Computed values

Calculations on In5AlAs5P in Pmm2 with GGA-PBEsol yield a formation energy of -0.23 eV per atom.

Calculations on a (010) film of ZrO2 (about 8 Å thick, with Hf for the outermost Zr) with HSE06@PBE yield a calculated Eg (direct) of 3.494 eV.

With LDA, we obtain for a sheet of MoSe4Ti a vacuum work function of 5.84 eV.

With optB88-vdW, we obtain for HfN3Zr2 in C2/m, no. 12 a density of electronic states g(E) within roughly 0.4 eV on either side of the Fermi level of 0.318 states/eV per atom.

Calculations on the (0001) surface of W4Re in R-3m (13.6 Å film) with GGA-PBEsol yield an E_surf of 3.85 J/m^2.

With GGA-PBE, we obtain for NiAs-type PbPt(10-10) surface (11.4 Å film) an average nearest-neighbor distance ⟨dNN⟩ of 2.802 angstrom, a height difference between the highest and lowest nuclei in the film of 9.910 angstrom and a min. internuclear distance of 2.740 angstrom.

With GGA-PBEsol, we obtain for LiSc(100) surface in P4/nmm, no. 129 (8.0 Å film) an E_surf of 0.94 J/m^2.

Calculations on ordered Mg0.5Zn0.5O(010) surface in Cm, no. 8 (6.5 Å film) with PBE0@PBE yield a calculated Eg (direct) of 4.645 eV. Experiment gives Mg0.5Zn0.5O (alloy, P63mc) a band gap of 4.5 eV (film).

With vdW-DF, we obtain for substitutional Hg on the In site in ordered In0.25Ga0.75Se0.75S0.25 in P3m1, no. 156 (1 in 4) (remark: doubtful: it includes the strain energy of another functional's geometry) an energy of substitution of 1.22 eV.

Calculations on a neutral vacant As site (site 1 of 5) in ordered In0.6Al0.4As in Cm, no. 8 (30-atom cell, from the pure elements) with GGA-PBE yield a ΔEf of 2.67 eV.

Calculations on Fe2Co in Fmmm with GGA-PBE (remark: doubtful) yield a density of electronic states g(E) within roughly 0.2 eV on either side of the Fermi level of 0.665 states/eV per atom.

Calculations on C2HfSi(11-20) surface in R3m, no. 160 (9.9 Å film) with LDA yield a calculated Eg (direct) of 0.855 eV.

Calculations on Ag2AuIn2 in Fmm2, no. 42 with GGA-PBEsol (remark: doubtful: the cells may differ in a second way, such as a distortion that only some of them made, so their differences needn't come from the stated change) yield an average distance from Ag to its 12 nearest neighbors of 3.025 angstrom.

With PET-OMat-S (machine-learned potential), we obtain for Mg3SSeTe(11-20) surface in P3m1, no. 156 (6.4 Å film) an E_surf of 0.39 J/m^2.

With PET-OMat-S (machine-learned potential), we obtain for MoTaW(11-20) surface in P3m1, no. 156 (4.5 Å film) an E_surf of 2.71 J/m^2.

Calculations on YNb6Sn6 in P6/mmm with GGA-PBEsol yield a V/N of 21.0 Å^3/atom. Measurements on it find a volume of 20.92 Å³/atom (293 K, diffraction).